Simulation summary

When rhombohedral ordered In₀.₅Al₀.₅N in R3̄m (at 7.5 GPa) is calculated with DFT (r2SCAN), the lattice constant a is 3.043 angstrom, the unit-cell parameter c is 15.14 angstrom, the mass per unit volume is 6.968 g/cc, the mean NN distance is 2.118 angstrom, the shortest N–X distance (X in the first shell) is 2.068 angstrom and the d_max from N to its first coordination shell is 2.266 angstrom.

When tetragonal Cs₂HgGeSe₄ in I4̄2m is calculated with DFT (r2SCAN), the lattice constant a is 8.634 angstrom, the unit-cell parameter c is 7.130 angstrom, the mass per unit volume is 5.342 g/cc, the mean NN distance is 2.728 angstrom, the shortest Hg–X distance (X in the first shell) is 2.739 angstrom and the d_max from Hg to its first coordination shell is 2.739 angstrom.

When tetragonal Pt₈NiPd in P4/m (-1.6% biaxial strain in the (001) plane) is calculated with DFT (r2SCAN), the lattice constant a is 6.073 angstrom, the mass per unit volume is 19.46 g/cc and the mean NN distance is 2.663 angstrom.

In experiments on NbN (P-6m2), a = 2.95 Å (WC type, Nb-rich limit of homogeneity range). In experiments on NbN (hexagonal), the density is 8.43 g/cm³. We ran DFT (r2SCAN) on WC-type niobium nitride and found that its lattice constant a is 2.953 angstrom, its unit-cell parameter c is 2.876 angstrom, its mass per unit volume is 8.174 g/cc, its mean NN distance is 2.230 angstrom, its shortest Nb–X distance (X in the first shell) is 2.230 angstrom and its d_max from Nb to its first coordination shell is 2.230 angstrom.

When AgInTe2 (chalcopyrite, I-42d) is measured, the density is 6.12 g/cm³ (X-ray). When tetragonal silver indium telluride in I4̄2m is calculated with DFT (r2SCAN), the lattice constant a is 6.361 angstrom, the unit-cell parameter c is 13.87 angstrom, the mass per unit volume is 5.654 g/cc, the mean NN distance is 2.685 angstrom, the shortest In–X distance (X in the first shell) is 2.858 angstrom and the d_max from In to its first coordination shell is 2.858 angstrom.

We ran DFT (r2SCAN) on orthorhombic ordered Mg₀.₅Zn₀.₅ in Cmmm and found that its lattice constant a is 6.493 angstrom, its unit cell dimension b is 7.032 angstrom, its unit-cell parameter c is 3.051 angstrom, its mass per unit volume is 4.276 g/cc and its mean NN distance is 2.746 angstrom.

Experimentally, YCuO2 (P63/mmc) at ambient pressure has a = 3.522, c = 11.42 Å (powder). When 2H-YCuO₂ (at 5 GPa) is calculated with DFT (r2SCAN), the lattice constant a is 3.475 angstrom, the unit-cell parameter c is 11.30 angstrom, the mass per unit volume is 5.182 g/cc, the mean NN distance is 1.914 angstrom, the shortest O–X distance (X in the first shell) is 1.800 angstrom and the d_max from O to its first coordination shell is 1.800 angstrom.

When tetragonal Mg₃IrAu₂ in P4/mmm is calculated with DFT (r2SCAN), the lattice constant a is 3.135 angstrom, the unit-cell parameter c is 10.09 angstrom, the mass per unit volume is 11.04 g/cc and the mean NN distance is 2.756 angstrom.

We ran DFT (r2SCAN) on tetragonal ordered AgCl₀.₇₅Br₀.₂₅ in I4̄2m (+0.75% uniaxial strain along [001]) and found that its lattice constant a is 6.028 angstrom, its unit-cell parameter c is 12.19 angstrom, its mass per unit volume is 4.631 g/cc, its mean NN distance is 2.607 angstrom, its shortest Ag–X distance (X in the first shell) is 2.592 angstrom and its d_max from Ag to its first coordination shell is 2.701 angstrom.

In the lab, unstrained ZnO (zincite, P63mc) shows a density of 5.68 g/cm³ (specific gravity). When tetragonal zinc oxide in P4₂/mnm (+0.8% uniaxial strain along [001]) is calculated with DFT (r2SCAN), the lattice constant a is 5.508 angstrom, the unit-cell parameter c is 3.278 angstrom, the mass per unit volume is 5.435 g/cc, the mean NN distance is 1.945 angstrom, the shortest Zn–X distance (X in the first shell) is 1.945 angstrom and the d_max from Zn to its first coordination shell is 2.013 angstrom.

When YAlO3 (orthorhombic, Pnma) is measured, the density is 5.35 g/cm³ (single crystal, undoped). We ran DFT (r2SCAN) on trigonal yttrium orthoaluminate in P3m1 and found that its lattice constant a is 3.306 angstrom, its unit-cell parameter c is 6.443 angstrom, its mass per unit volume is 4.462 g/cc, its mean NN distance is 1.952 angstrom, its shortest Al–X distance (X in the first shell) is 1.757 angstrom and its d_max from Al to its first coordination shell is 1.926 angstrom.

When rhombohedral PdAu₂Sn₄ in R3̄m (+2% uniaxial strain along [0001]) is calculated with DFT (r2SCAN), the lattice constant a is 4.405 angstrom, the unit-cell parameter c is 28.92 angstrom, the mass per unit volume is 9.999 g/cc, the mean NN distance is 2.774 angstrom, the shortest Pd–X distance (X in the first shell) is 2.787 angstrom and the d_max from Pd to its first coordination shell is 2.805 angstrom.